Simulation summary

[SOGGA] Mn₂FeAl₃ (space group P4/mmm), +2% biaxial strain in the (001) plane, other dimensions held: theoretical band gap = 0.00 eV
[HSE] Pd₃IrTe₆ (space group Cm) (remark: doubtful: it includes the strain energy of another functional's geometry): formation energy = -0.34 eV per atom
[r2SCAN+rVV10] Co₃Si (space group P6₃/mmc), -1.5% uniaxial strain along [1-100]: volume = 10.0 Å³ per atom
[G0W0+BSE] AgLi₂InF₆ (space group R3), on the lattice of NaLi2InF6: binding energy of the lowest direct exciton = 1.536 eV, refractive index at 589 nm with excitons = 1.536
[r²SCAN] RbDyO₂ (space group R3̄m) (remark: doubtful: the average over energy may be far from the value at the Fermi level itself, and can even change the other way): density of states within about 0.2 eV of the Fermi level = 1.076 states/eV per atom
[WC] ordered TiAuAl₀.₅Ga₀.₅ (space group P4̄m2) (remark: doubtful): mean electron effective mass = 0.66 electron masses
[B1WC] PbNiC₂O₆ (space group R3̄m): theoretical band gap = 3.74 eV
[HSE06+D3(BJ)] Li₄NI (space group P4/nmm): formation energy = -0.54 eV per atom
[GGA-PBEsol] CaAuHg₃ (space group I4mm), on the lattice of CaAuZn3: density of states within about 0.2 eV of the Fermi level = 0.385 states/eV per atom, elastic constant C11 = 137.1 GPa, elastic constant C12 = 233.4 GPa, elastic constant C13 = 235.9 GPa, elastic constant C33 = 322.6 GPa, elastic constant C44 = -127.7 GPa
[GGA-PBEsol] AuPdNiGa (space group Pmmm) (remark: doubtful: it relaxed to a cell whose proportions differ from the given one's by over 8%): density of states within about 0.2 eV of the Fermi level = 0.366 states/eV per atom, mean Fermi velocity = 2.481 10⁵ m/s, shear modulus (Hill average) = 69.59 GPa, Young's modulus (Hill average) = 185.5 GPa, Poisson's ratio (Hill average) = 0.333, longitudinal speed of sound in a polycrystal = 4.642 km/s
[vdW-DF] ordered W₀.₇₅Mo₀.₂₅O₃ (space group Pmmm) (remark: without LO-TO splitting): highest zone-center phonon frequency = 986 cm⁻¹
[HSE] Ti₂V₃Mo (space group R3̄m): formation energy = 0.01 eV per atom
[HSE] SbGa3P4 (space group P3m1): theoretical band gap = 0.00 eV
[GGA-PBEsol] Mg6S5Te (space group R3): hole mass (harmonic mean over directions) = 0.847 m_e
[LDA] C₁₂H₁₆CdN₂S₈ (space group C2/m), +1.6% biaxial strain in the (010) plane: mean electron effective mass = 1.78 electron masses
[GGA-PBEsol] PbZn3Se4 (space group R3m): volume = 25.5 Å³ per atom
[PET-MAD-S 1.6 (machine-learned potential)] Na₂Al₂As₃ (space group P2₁/c), -2.4% biaxial strain in the (010) plane: volume = 22.0 Å³ per atom [observed: unstrained Na2Al2As3 (P21/c): volume = 22.70 Å³/atom (diffraction)]
[HSE] WTi₂Al₃ (space group Amm2), +2.4% uniaxial strain along [001]: density of states within about 0.2 eV of the Fermi level = 0.425 states/eV per atom
[LDA] CaInBr3 (space group Pnma) (remark: without LO-TO splitting): highest zone-center phonon frequency = 259 cm⁻¹
[M06-SX] CdBr3 (space group C2): theoretical band gap = 3.84 eV
[GGA-PBEsol] ordered Ca₃Mo₀.₅W₀.₅O₆ (space group R3̄), +3% uniaxial strain along [11-20], other dimensions held: energy relative to the unstrained cell = 6.869 meV/atom, uniaxial stress, positive in tension = 5.609 GPa
[r²SCAN] hexagonal close-packed titanium: volume = 17.3 Å³ per atom [observed: volume = 17.66 Å³/atom (diffraction)]
[r2SCAN+D3(BJ)] 1T-TiSe2 (space group P-3m1), +1.5% uniaxial strain along [1-100]: volume = 21.9 Å³ per atom [observed: unstrained TiSe2 (P-3m1): volume = 21.60 Å³/atom (diffraction)]
[HSE06+D3] NOClF₄ (space group I4cm), at 1 GPa: theoretical band gap = 3.74 eV